First-principles data

Compound; Space group; Case; Theory; Remark; Result; observed
In2TeMoO8(010) slab; Cmmm; film thickness 10.4 Å; HSE06; -; electron affinity 5.36 eV; -
NbPdSi; Pnma; Co atom occupying a Pd lattice site, 1/8 substitution; r2SCAN; -; "lattice constant a 6.427 Å; lattice constant b 3.746 Å; lattice constant c 7.389 Å; mean distance from the doped site to its 4 nearest neighbours 2.350 Å; change in volume per atom -1.547 %"; -
Sc4SeS3; P63/mmc; neutral S vacancy (site 2 of 2), 48-atom supercell, elemental reference states; r2SCAN-L; doubtful: it includes the strain energy of another functional's geometry; defect formation energy 4.54 eV; -
Sr4MoAlO8; Cmmm; neutral native Al interstitial, cell size N_atoms = 28; MGGAC; doubtful: differences from other cells or methods may come from unequal k-meshes, smearings or other settings; largest spin moment on one atom 2.009 μB; -
lead hafnate; P21/m; -; HSEsol; -; theoretical smallest direct gap 3.853 eV; PbHfO3 (perovskite, Pbam): band gap = 3.4 eV (optical measurement)
Pb2CdSeTe2; Imm2; -; MS-PBEl; -; density of states within about 0.2 eV of the Fermi level 0.065 states/eV per atom; -
CaMgNi3O8; Cm; -; SevenNet-0 (machine-learned potential); -; volume 10.8 Å³ per atom; -
thortveitite-type yttrium pyrosilicate; -; Sn atom occupying a Si lattice site, 1/6 substitution; GW (G0W0@HSE06); -; "theoretical widest gap near the Fermi level 7.209 eV; theoretical gap between filled and empty levels 7.209 eV"; -
NbRu3Ge2; P4/mmm; -; r2SCAN; -; density of states within about 0.4 eV of the Fermi level 0.550 states/eV per atom; -
Pt3Pd(0001) slab; P63/mmc; film thickness 9.3 Å; r2SCAN+D3(BJ)-ATM; doubtful; density of states within about 0.2 eV of the Fermi level 1.681 states/eV per atom; -
Ti6PdBi; Pm-3; Sb atom occupying a Bi lattice site, 1/4 substitution; PET-OMAD-S (machine-learned potential); -; substitution energy -1.03 eV; -
Nb2VMo5; I4/mmm; -; LDA; doubtful: it includes the strain energy of another functional's geometry; energy of formation -0.06 eV per atom; -